trigonal Hf2Se3 (space group #163), neutral Hf self-interstitial, periodic cell with 40 atoms
functional: MS2
density of states within about 0.4 eV of the Fermi energy: 0.503 states/eV per atom

CuO (space group P42/mmc)
functional: r2SCAN
density of states within about 0.4 eV of the Fermi energy: 0.569 states/eV per atom
Hill-averaged shear modulus G_H: 24.06 GPa
VRH Young's modulus: 68.86 GPa
c11: 227.9 GPa
c12: 88.47 GPa
c13: 139.2 GPa
experimental value: CuO (C2/c): shear modulus = 47 GPa (polycrystal, measured elastic data extrapolated to full density), Young's modulus = 125 GPa (polycrystal, measured elastic data extrapolated to full density)

orthorhombic Ag2MnSbSe4 (space group #31)
functional: LDA
density of states within about 0.4 eV of the Fermi energy: 0.320 states/eV per atom
spin polarization near the Fermi level: 76.20 %
largest local spin magnetic moment μ_spin: 3.836 μ_B

hexagonal dinickel germanide (Ni2Ge) (space group #194)
functional: r2SCAN
density of states within about 0.4 eV of the Fermi energy: 0.546 states/eV per atom